MgGaTlSe2Te2 (space group C2, monoclinic), +3% [001]/[010] shear strain by HSE06 → theoretical Eg 1.26 eV
AlGa3S2Se4 (space group Cm, monoclinic) by HSE06 → theoretical smallest valence-to-conduction band gap at the same k-point 2.806 eV
CsNa2LaI6 (space group R3) by WC (remark: doubtful) → harmonic average of the effective mass of holes over crystal directions 1.547 mₑ
Sn4Pb (space group I4/m, tetragonal) by PET-OMat-S (machine-learned potential) → ΔEf 0.04 eV atom⁻¹
Nb3Sb (space group Pm-3n, cubic), +2.4% (110) biaxial strain by PBEsol → ρ(300 K) 72.1 uOhm cm; vs experiment: unstrained Nb3Sb (Pm-3n): resistivity = 72 μΩ cm (single crystal, 300 K, four-probe ac)
high-temperature tetragonal NbPO5, +1.6% (100) biaxial strain by PBEsol → E(ε) − E(0) 4.394 meV per atom, average of the two in-plane principal stresses (tension taken as positive) 3.474 GPa
epsilon-Mn4N, uniaxial ε_[001] = +1.5%, ε⊥ = 0 by PBEsol (remark: doubtful) → magnetic moment per atom 0.31 μB/atom; vs experiment: unstrained Mn4N (Pm-3m): saturation moment per atom = 0.2 μB
NaLi2LaP2 (space group P-3m1, trigonal) by HSE06 → theoretical smallest valence-to-conduction band gap at the same k-point 1.722 eV, harmonic average of the effective mass of holes over crystal directions 0.412 mₑ
InGa3AsSb3 (space group R3m, rhombohedral), -1.5% (0001) biaxial strain by HSE06 → volume per atom 28.3 Å³/atom
In4AlPAs4 (space group Imm2, orthorhombic) by CHGNet 0.3.0 (machine-learned potential) → volume per atom 27.7 Å³/atom
hexagonal GaTe by HSE06+D3(BJ) → theoretical smallest valence-to-conduction band gap at the same k-point 1.202 eV; vs experiment: GaTe (P63/mmc): smallest direct gap = 1.45 eV (film, optical transmission)
Cd3ZnS4 (space group P-43m, cubic) by r2SCAN → volume per atom 23.8 Å³/atom
1T-SnS2 by HSE06+D3(BJ) → theoretical Eg 2.23 eV; vs experiment: band gap = 2.34 eV (indirect absorption edge at 5-300 K)
Li2AgSn (space group F-43m, cubic) by r2SCAN → volume per atom 17.5 Å³/atom; vs experiment: volume = 17.58 Å³/atom (diffraction)
Hf2Si (space group I4/mcm, tetragonal) by HSE06 → mean density of states in a window of roughly ±0.2 eV centred on EF 0.338 states/eV per atom
In2ZrF6 (space group C2/m, monoclinic), ε_[100] = +2%, uniaxial by r2SCAN → lowest optical phonon frequency at Γ (imaginary shown as negative) 33.00 cm^-1, orientationally averaged electronic relative permittivity εr,∞ 3.163, polarization-averaged long-wavelength refractive index 1.779
In4AlGaP2As4 (space group Cm), -1.5% biaxial strain in the (001) plane by PET-MAD-S 1.6+D3(BJ) (machine-learned potential) → lowest optical phonon frequency at Γ (imaginary shown as negative) 42.77 cm^-1
B4 ZnO, -0.8% (11-20) biaxial strain by PBEsol on HSE06 bands + SOC → mean mobility of electrons over crystal directions at room temperature 338.8 cm²/(V s), electron mobility μn (avg. in strained plane, T = 300 K) 322.7 cm²/(V s), electron mobility perpendicular to the strained plane at room temperature 370.9 cm²/(V s); vs experiment: unstrained ZnO (wurtzite, P63mc): electron mobility = 200 cm²/(V s) (bulk)
rhombohedral double perovskite Ba2BiTaO6, pressure: 5 GPa by PBEsol → static k value 59.7
LiScNiPb (space group F-43m, cubic) by HSE06 (remark: doubtful: it includes the strain energy of another functional's geometry) → ΔEf -0.50 eV atom⁻¹
SnGeSi4 (space group P3m1, trigonal), pressure: 4 GPa by HSE06 → theoretical smallest valence-to-conduction band gap at the same k-point 1.016 eV
InGa2AlSb4 (space group Amm2, orthorhombic) by PET-OMat-S (machine-learned potential) → elastic-constant Debye temperature TD 229.4 K
Rb2Cu2HfS4 (space group C222, orthorhombic), ε_[001] = +3%, uniaxial by LDA+U → E(ε) − E(0) 4.535 meV per atom, σ (uniaxial, tension positive) 2.162 GPa
CsHgInI6 (space group P312) by r2SCAN+D4 → theoretical smallest valence-to-conduction band gap at the same k-point 2.126 eV
Rh2In3 (space group P-3m1, trigonal), ε_[0001] = -1.6%, uniaxial by PBEsol → theoretical Eg 0.00 eV
HfAuCu4 (space group F-43m, cubic), pressure: 8 GPa by HSE06 (remark: without LO-TO splitting) → top zone-centre optical mode 356 cm^-1
Hf3VN4 (space group P-6m2, hexagonal) by r2SCAN → theoretical Eg 0.00 eV
Cd2Fe3Si (space group R-3m, rhombohedral), +2.4% (0001) biaxial strain by SevenNet-0 (machine-learned potential) → volume per atom 14.9 Å³/atom
CuAlC4N4 (space group P-43m) by HSE06 (remark: doubtful: it includes the strain energy of another functional's geometry) → ΔEf 0.21 eV atom⁻¹
VInF3 (space group Pm-3m, cubic), -1% (111) biaxial strain by PBEsol → highest phonon frequency at q = 0 for the cell used in the calculation 475.2 cm^-1, maximum site-projected spin moment 2.297 μB, E(ε) − E(0) 0.141 meV per atom, average of the two in-plane principal stresses (tension taken as positive) -0.209 GPa
Ti2VMoC4 (space group R3m, rhombohedral) by r2SCAN+SOC (remark: doubtful: it includes the strain energy of another functional's geometry) → ΔEf -0.67 eV atom⁻¹
Cu2MgSiSeTe3 (space group Cm, monoclinic) by PBEsol → transverse elastic wave velocity in the polycrystal 2.038 km s⁻¹, elastic-constant Debye temperature TD 230.7 K